DFT results

At the GGA-PBEsol level, ZrCuSi2 [P4/nmm] (remark: doubtful) shows a density of states within about 0.4 eV of the Fermi level of 0.350 states/eV per atom.
At the rev-vdW-DF2 level, GeGaSbTe4 [R3m] shows an energy of formation of -0.12 eV per atom.
According to HSE06@PBE, the (110) surface of HfSiO4 [I4_1/amd, No. 141] (slab thickness = 4.7 Å) has a computed smallest direct gap of 5.787 eV.
At the r²SCAN level, RbAg4In6 [P-6m2] shows a density of states within about 0.4 eV of the Fermi level of 0.305 states/eV per atom.
According to PET-MAD-S 1.6 (machine-learned potential), In4AsP2Sb [P-42m] has an energy of formation of -0.30 eV per atom.
According to GGA-PBEsol, rutile-type OsO2 has a volume of 10.6 Å³ per atom. Experiment gives OsO2 (P42/mnm) a volume of 10.75 Å³/atom (diffraction).
At the GGA-PBEsol level, the (110) surface of bcc Sr (slab thickness = 6.6 Å) shows a computed band gap of 0.00 eV. Experiment gives bulk Sr (fcc, Fm-3m) a band gap of 0 eV (a metal, no gap).
According to GGA-PBEsol, a neutral H interstitial in WMo [Cmme] (36-atom cell, Mo-rich) has a defect formation energy of 0.47 eV.
According to optB88-vdW, 2H-WTe2 [P6_3/mmc, No. 194] has an energy of formation of 0.03 eV per atom. When WTe2 (Pmn21) is measured, the formation enthalpy is -38 kJ/mol (single crystal, 298.15 K, fluorine combustion calorimetry).
According to GFN1-xTB (tight binding), the cobalt palladium platinum silicide Co6PdPtSi8 [R3, No. 146] has an elastic Debye temperature of 390.3 K.
At the GGA-PBE level, AgCu3O2 [R-3m] (remark: without LO-TO splitting) shows a top optical phonon of 608 cm⁻¹.
At the r2SCAN+D3(BJ) level, GaTeCl [Pnnm, No. 58] shows a volume of 28.9 Å³ per atom. Measurements on it find a volume of 28.80 Å³/atom (diffraction).